Compound	Space group	Case	experimental value	Functional	Remark	Result
monoclinic Sn$_{2}$Si$_{3}$CGe$_{4}$	Cm, monoclinic	(010) surface, 3.9 Å thin film	-	PW91	-	ionisation energy 4.85 eV
MnFePdSi	-	(110) film, ≈8 Å thick, Fe → Co substitution at the outermost Fe sites	-	DFT (PBEsol)	-	net spin moment 1.12 μB/atom
monoclinic K$_{4}$Se$_{5}$S	Cm, monoclinic	-	-	HSE06+D3(BJ)	-	calculated E$_{gap}$ 1.59 eV
W3MoS6Se2	Pm	P substituting for S (site 5 of 6), 1 in 12	-	PBE+D3(BJ)	-	a 5.542 angstrom; unit-cell parameter b 3.200 angstrom; lattice parameter c 12.14 angstrom; average distance from the impurity site to the 3 nearest atoms 2.423 angstrom; ΔV/V (per-atom volumes) -1.318 %
TiRe	-	(010) film, parent-cubic {110} orientation, with a thickness of about 9 Å	-	DFT-LDA	-	electronic density of states near the Fermi level (within about 0.2 eV) 1.201 states/eV per atom
trigonal CGeSi$_{6}$	P3m1, trigonal	-	-	DFT (PBEsol)	-	electronic density of states near the Fermi level (within about 0.2 eV) 0.106 states/eV per atom
trigonal NbMoS$_{4}$	P$\bar{3}$m1, trigonal	neutral sulfur-on-molybdenum antisite defect, 36-atom simulation cell	-	PBE+D3(BJ)	doubtful	electronic density of states near the Fermi level (within about 0.4 eV) 0.458 states/eV per atom
hexagonal La$_{5}$Sn$_{3}$Cl	P6$_{3}$/mcm, hexagonal	-	-	r2SCAN meta-GGA	-	E$_{form}$ -1.23 eV per atom
willemite-II Si3N4	I-43d	neutral O interstitial, 56-atom cell	undoped Si3N4 (amorphous): band gap = 5.0 eV (approximate value)	PBE0+D4	-	calculated widest gap in the density of states around E$_{F}$ 5.910 eV; calculated E$_{LUMO}$ − E$_{HOMO}$ 5.910 eV
MgZnO2	P3m1	(11-20) surface, 9.9 Å film	-	PBE+D3	-	ionisation energy 5.49 eV
orthorhombic RuCo$_{3}$Si$_{8}$	Cmmm, orthorhombic	-	-	MACE-MPA-0 (machine-learned potential)	-	E$_{form}$ -0.42 eV per atom
ScAl5N6	Cm	neutral N vacancy (site 2 of 6), 36-atom cell, from the pure elements	-	SevenNet-0 (machine-learned potential)	-	defect formation energy 4.88 eV
Ta2MoWO11	R3m	-	-	HSE06 hybrid DFT	-	calculated E$_{gap}$ 4.10 eV
hexagonal ZrTiInN	P$\bar{6}$m2, hexagonal	neutral indium-on-titanium antisite defect, 32-atom simulation cell	-	DFT (PBE)	-	electronic density of states near the Fermi level (within about 0.4 eV) 0.495 states/eV per atom
cubic RbAgF$_{3}$	Pm$\bar{3}$m, cubic	neutral vacancy on the silver sublattice, 35-atom simulation cell	-	DFT-LDA	-	electronic density of states near the Fermi level (within about 0.4 eV) 0.233 states/eV per atom
orthorhombic LaNiPt$_{4}$	Cmmm, orthorhombic	-	-	r2SCAN meta-GGA	-	electronic density of states near the Fermi level (within about 0.4 eV) 0.787 states/eV per atom
wurtzite CdS	-	substitutional gold impurity at the cadmium site, site fraction 1/18	-	DFT (PBE)	-	total spin magnetic moment of the cell 0.988 μ_B; maximum local spin moment 0.235 μ_B
Cd4Se3Te	P4/mmm	Cl substituting for Te, 1 in 4	-	DFT (PBEsol)	doubtful: the average over energy may be far from the value at the Fermi level itself, and can even change the other way	electronic density of states near the Fermi level (within about 0.4 eV) 0.153 states/eV per atom
Hf2ZrSnO8	P1	-	-	MACE-MPA-0 (machine-learned potential)	-	bulk modulus B$_{0}$ 190 GPa
SiH	P-3m1	-	a = 3.83, c = 5.4 Å (diffraction)	r2SCAN+D3(BJ)	-	a 3.862 angstrom; lattice parameter c 4.933 angstrom
trigonal ZrMo$_{2}$O$_{8}$	P$\bar{3}$m1, trigonal	sheet, layer number N = 1	-	PBE0@PBE	-	calculated smallest valence-to-conduction band gap at the same k-point 5.840 eV
orthorhombic Sb$_{2}$Se$_{3}$	Pnma, orthorhombic	sheet, layer number N = 1	Sb2Se3 (orthorhombic, Pbnm setting, Pnma): ionisation energy = 5.13 eV ((100) face, XPS valence band edge and secondary electron cut-off)	PBE+rVV10L	-	ionisation energy 5.19 eV
orthorhombic GaAlP$_{2}$	Pmc2$_{1}$, orthorhombic	-	-	DFT (PBEsol)	-	a 3.848 angstrom; unit-cell parameter b 6.661 angstrom; lattice parameter c 6.334 angstrom
rhombohedral Hg$_{2}$AsI	R3m, rhombohedral	(11$\bar{2}$0) surface, 8.9 Å thin film	-	DFT-LDA	-	surface energy per unit area 0.18 J m⁻²